Computed values

With HSE06, we obtain for ScVO4 (space group Cmcm) a calculated E_g of 4.71 eV. Measurements on ScVO4 (I41/amd) find an optical gap of 3.49 eV (77 K, lowest band of the luminescence excitation spectrum).